BaSrLiRuO6 (space group F-43m)
functional: r2SCAN
D_calc: 5.720 g/cm³
mean nearest-neighbour (NN) spacing: 2.085 Å
a: 7.927 Å
average Li-site bond length (6 nearest neighbors): 2.083 Å

orthorhombic Sr2RuPdZn (space group Imm2)
functional: vdW-DF2
remark: doubtful: it includes the strain energy of another functional's geometry
ΔH_f: -0.46 eV atom⁻¹

trigonal RuNi2Al3 (space group P-3m1), biaxially strained by -0.75% in the (11-20) plane
functional: LDA
DOS within ~0.2 eV of E_F: 0.498 states/eV per atom

triclinic C4N5S3 (space group P-1), under an applied pressure of 4.5 GPa
functional: optB88-vdW
DOS within ~0.4 eV of E_F: 0.149 states/eV per atom

Al6Si5 (space group R-3c), -1% uniaxial strain along [0001]
functional: MN12-SX
calculated E_g^dir: 1.392 eV
m_h* (harmonic average over directions): 0.387 m_e

AgInS2 (space group R-3m), at 16 GPa
functional: SCAN
remark: doubtful: the gap is so narrow that the bands may be crossed or inverted
calculated E_g^dir: 0.269 eV
observed: AgInS2 (I-42d) at ambient pressure: band gap = 1.87 eV (300 K)

tetragonal Ti2MnRh2NiGa2 (space group P-4m2)
functional: HSE12+SOC
DOS within ~0.2 eV of E_F: 0.211 states/eV per atom

rhombohedral Sb4Te3 (space group R-3m), +1.8% shear deformation between [11-20] and [0001]
functional: LDA
ΔE vs. the undeformed cell: 1.410 meV per atom
shearing stress (τ): 0.841 GPa

TiNi3 (space group I4/mmm)
functional: TM
remark: doubtful: it includes the strain energy of another functional's geometry
ΔH_f: -0.41 eV atom⁻¹
observed: TiNi3 (D024, P63/mmc): formation enthalpy = -140 kJ/mol

rhombohedral SnTe2 (space group R-3m), under an applied pressure of 2 GPa
functional: r2SCAN+D3(BJ)
a: 4.138 Å
length of lattice vector c: 54.61 Å
D_calc: 6.900 g/cm³
mean nearest-neighbour (NN) spacing: 2.954 Å
average Te-site bond length (3 nearest neighbors): 2.956 Å

rhombohedral ordered Y2LiIn0.5Ga0.5 (space group R-3m)
functional: PET-OMat-S (machine-learned potential)
average volume per atom: 24.7 A^3/atom

monoclinic Cu3Ni3Sn2 (space group Pm), +2.4% (010) biaxial strain, out-of-plane dimension fixed
functional: r2SCAN
mean nearest-neighbour (NN) spacing: 2.613 Å
shortest Cu nearest-neighbour distance: 2.579 Å
maximum first-shell Cu–neighbour separation r_max: 2.936 Å

BaSn5 (space group P6/mmm)
functional: r2SCAN+rVV10
remark: doubtful
DOS within ~0.2 eV of E_F: 0.389 states/eV per atom

CuInSn (space group R-3m)
functional: PBEsol
ΔH_f: -0.03 eV atom⁻¹

tetragonal AuAg4 (space group I4/m)
functional: SevenNet-l3i5 (machine-learned potential)
remark: without LO-TO splitting
highest-frequency Γ mode without LO–TO splitting: 137 1/cm

tetragonal ScZrTaO6 (space group P4_2nm), +2.25% shear deformation between [001] and [110]
functional: HSE06
calculated E_g^dir: 5.035 eV

monoclinic Sc4SbTe4 (space group C2/m), uniaxial strain ∥ [001]: -2%
functional: PET-OMAD-S (machine-learned potential)
average volume per atom: 26.5 A^3/atom

tetragonal Sc3PtAu2 (space group P4/mmm)
functional: MACE-MPA-0 (machine-learned potential)
average volume per atom: 19.1 A^3/atom

Mo3S2Se2Te2 (space group P3m1)
functional: r2SCAN+D3(BJ)
ΔH_f: -0.64 eV atom⁻¹

cubic AuCu (space group Pm-3m), biaxially strained by +1.2% in the (001) plane
functional: CHGNet 0.3.0 (machine-learned potential)
average volume per atom: 14.9 A^3/atom
observed: unstrained AuCu (P4/mmm): volume = 14.39 Å³/atom (diffraction)

PdCu2Li2 (space group R-3m)
functional: PBEsol
lowest optical phonon frequency at Γ (imaginary shown as negative): 109.4 1/cm

cubic Sr3SnS (space group Pm-3m)
functional: r2SCAN
average volume per atom: 36.0 A^3/atom

tetragonal MgZrF6 (space group P4/mmm)
functional: HSE06
average volume per atom: 16.8 A^3/atom

double perovskite Sr2AlTaO6, uniaxial strain ∥ [110]: +2%
functional: HSE06
calculated E_g^dir: 4.698 eV
median energy of optical transitions: 10.54 eV